DFT results

- K3Au2I in P4/mmm: r²SCAN volume 33.6 A^3/atom
- trigonal BaLuPd₂Ga₂ in P3̄m1, #164: GGA-PBEsol volume 22.1 A^3/atom
- tetragonal YC₂, biaxial ε∥ = -2%, (001) plane: PET-OMat-S (machine-learned potential) volume 13.4 A^3/atom [measured: unstrained YC2 (I4/mmm): volume = 13.95 Å³/atom (diffraction)]
- VPt2Al in Fm-3m: OFR2 volume 14.6 A^3/atom
- TaSnSe2 in P-6m2: HSE volume 23.4 A^3/atom
- MgB2C2 in Pnnm, at 15 GPa: PET-MAD-S 1.6 (machine-learned potential) volume 8.3 A^3/atom
- rhombohedral ordered Cd₀.₂Hg₀.₆Zn₀.₂S in R3m, #160, at 0.5 GPa: Stillinger-Weber (force field) volume 23.7 A^3/atom
- cubic PtGe in P2₁3, #198: HISS volume 16.0 A^3/atom [measured: PtGe (Pnma): volume = 16.08 Å³/atom (diffraction)]